Calculated properties

Formula  Space group  System  Theory  Net magnetic moment [μB/atom]  measured
ErVO₄  No. 119  -  DFT-PBE  0.5  -
KRbVF6  F-43m  -  PBE+U  0.1  -
FePd  No. 166  P = 3 GPa  LDA (VWN)  1.6  Fe0.5Pd0.5 (alloy, Fm-3m) at ambient pressure: saturation moment per atom 1.586 μB
tetragonal PbVO₃  -  ferromagnetic (100) planes stacked antiferromagnetically  DFT (r2SCAN)  0.0  -
CrN  I4/mmm  -1.5% biaxial strain in the (001) plane  DFT-PBEsol  0.0  -
NaMnF₅  No. 15  -  PBE+U  0.4  -
MnNi₄Co₅  No. 156  uniaxial strain ∥ [11̄00]: +3%  DFT-PBEsol  0.9  -
SrFe2ZrO6  P4/mmm  -  DFT-PBEsol  0.5  -